Formula  Symmetry  Theory  Cell volume per atom [Å^3/atom]  lab value
CsNa3SiO4  P-1  r2SCAN  14.9  -
KNa2CuO2  I4mm  PBE  17.6  -
Co3Fe2TiO8  No. 166  r2SCAN  10.4  -
NaCrH4  No. 4  r2SCAN  9.8  -
Magnéli phase V6O11  -  r2SCANh  10.0  volume = 10.00 Å³/atom (diffraction)
Mg2HfTiO6  R3  PBE  11.1  -
RbAlMo2O8  No. 164  r2SCAN  16.7  -
UCo3B2  No. 191  PBE  10.7  volume = 10.89 Å³/atom (diffraction)
LaPd2Ge2  No. 139  r2SCAN  19.6  -
BHF2  No. 92  r2SCAN+D4  12.5  -
YWC2  No. 194  PBE  13.0  -
LiY4RhSi4  P21/m  r2SCAN  20.2  -